DFT results

PET-OMAD-S+D3(BJ) (machine-learned potential) predicts that a sheet of B4N3P (space group R-3m) (2 layers) has a cleavage energy of 0.43 J/m². r2SCAN+rVV10 predicts that Sc$_2$GeHfO$_7$(010) (space group Cm, monoclinic) (thickness t = 8.8 Å) has a calculated smallest direct gap of 4.451 eV. r2SCAN meta-GGA predicts that In substituting for Sn in a sheet of SnO (12.5% In) (remark: doubtful: the average over energy may be far from the value at the Fermi level itself, and can even change the other way) has a density of states within about 0.4 eV of the Fermi level of 0.180 states/eV per atom. r2SCAN+D3(BJ) gives a 2D sheet of Hf$_2$ZrTiN$_4$Br$_4$ (space group Fmm2, orthorhombic) (thickness 1 layer) a formation energy of -1.93 eV per atom. PBE+D3(BJ) predicts that a sheet of ZnBi2Se4 (space group R-3m) (2 layers) has a cleavage energy of 0.41 J/m². GGA-PBE predicts that cubic ZrO2 (space group Fm-3m) has a volume of 11.1 Å³ per atom. When it is measured, the volume is 11.34 Å³/atom (diffraction). GGA-PBE predicts that a substitutional Al impurity at the Sn site in Nb$_6$InSn (space group Pm$\bar{3}$, cubic) (1 out of 4) (remark: doubtful: the average over energy may be far from the value at the Fermi level itself, and can even change the other way) has a density of states within about 0.4 eV of the Fermi level of 1.233 states/eV per atom. GGA-PBEsol predicts that Sc$_4$AlGaN$_6$ (space group Cmmm, orthorhombic) has a density of 4.731 g/cm³, a mean distance to the nearest neighbour of 2.122 Å, a lattice constant a of 4.401 Å, a lattice constant b of 13.07 Å, a lattice constant c of 4.400 Å and a mean distance from Ga to its 6 nearest neighbours of 2.186 Å. PBE+D3(BJ) gives a 2D sheet of tantalum(IV) telluride (space group P6$_3$/mmc, hexagonal) (4 layers thick) a mean distance to the nearest neighbour of 2.787 Å, a height between the outermost atoms of 23.52 Å and a mean spacing of the layers of 6.610 Å. vdW-DF-cx predicts that Pb substituting for Cu in Cu2ZnSnSe4 (space group I-42m) (1 in 8) has a calculated widest gap near the Fermi level of 0.306 eV and a calculated gap between filled and empty levels of 0.000 eV. Experiment gives undoped Cu2ZnSnSe4 (kesterite, I-4) a band gap of 1.05 eV (direct, at zone centre, diffuse reflectance and transmission). GGA-PBE predicts that a neutral C interstitial in Zr$_2$TaNbN$_4$ (space group P$\bar{6}$m2, hexagonal) (simulation box of 32 atoms) has a largest shift of a host atom of 0.713 Å. r2SCAN+D3(BJ) predicts that a 2D sheet of Janus SnSSe (space group P3m1, trigonal) (3 layers thick) (remark: doubtful) has an electron affinity of 5.74 eV. HSE06@PBE gives Pb$_2$MgSeTe$_2$(110) (space group I4mm, tetragonal) (thickness t = 12.6 Å) a calculated band gap of 0.99 eV. PET-OMat-S+D3(BJ) (machine-learned potential) gives a substitutional P impurity at the Te site (site 1 of 4) in ordered CdS$_{0.2}$Te$_{0.8}$ (space group Cm, monoclinic) (1 out of 12) a substitution energy of 1.15 eV. GGA-PBEsol predicts that Mg$_2$Zn$_3$CdO$_6$ (space group Cm, monoclinic) has a volume of 12.5 Å³ per atom. GGA-PBEsol gives ordered Hf$_{0.5}$Ti$_{0.5}$Si (space group P2$_1$/m, monoclinic) (remark: doubtful: it includes the strain energy of another functional's geometry) a formation energy of -0.85 eV per atom. GGA-PBE predicts that a neutral missing Zr atom in a sheet of zirconium disulphide (in the zirconium-rich limit, using a cell of 36 atoms) (remark: doubtful: it includes the strain energy of another functional's geometry) has a formation energy of 6.96 eV. GGA-PBE gives a neutral Sb vacancy in InGa3Sb4 (space group P-43m) (32-atom cell, from the pure elements) (remark: doubtful) a formation energy of 2.23 eV. GGA-PBE predicts that TlInP$_2$(11$\bar{2}$0) (space group R3m, rhombohedral) (thickness t = 6.4 Å) has an ionization energy of 5.11 eV. GGA-PBEsol predicts that a neutral missing O atom (next to 1 Ti) in Ba$_3$ZrTi$_2$O$_9$ (space group Cmm2, orthorhombic) (simulation box of 30 atoms) (remark: doubtful: the moment doesn't fit the electron count, so bands are partly filled on this k-mesh) has a net spin moment of the cell of 1.29 μB and a largest spin moment on one atom of 0.215 μB. GGA-PBE gives Fe$_3$Ni$_2$(001) (space group Immm, orthorhombic) (thickness t = 20.0 Å) a density of states within about 0.2 eV of the Fermi level of 0.896 states/eV per atom, a spin polarisation near the Fermi level of -57.70 % and a largest spin moment on one atom of 2.696 μB. WC predicts that a neutral missing Si atom in zirconium(IV) silicate (space group F$\bar{4}$3m, cubic) (simulation box of 24 atoms) has a net spin moment of the cell of 2 μB and a largest spin moment on one atom of 0.304 μB. GGA-PBEsol gives VCr$_3$B$_3$C(010) (space group Amm2, orthorhombic) (thickness t = 5.9 Å) (remark: doubtful) a surface energy of 4.04 J/m². r2SCAN meta-GGA predicts that a substitutional Bi impurity at the Se site in defect chalcopyrite mercury selenogallate (space group I$\bar{4}$, tetragonal) (with 25% bismuth) has a lattice constant c of 11.43 Å, a mean distance from the doped site to its 3 nearest neighbours of 2.781 Å and a change in volume per atom of 8.105 %.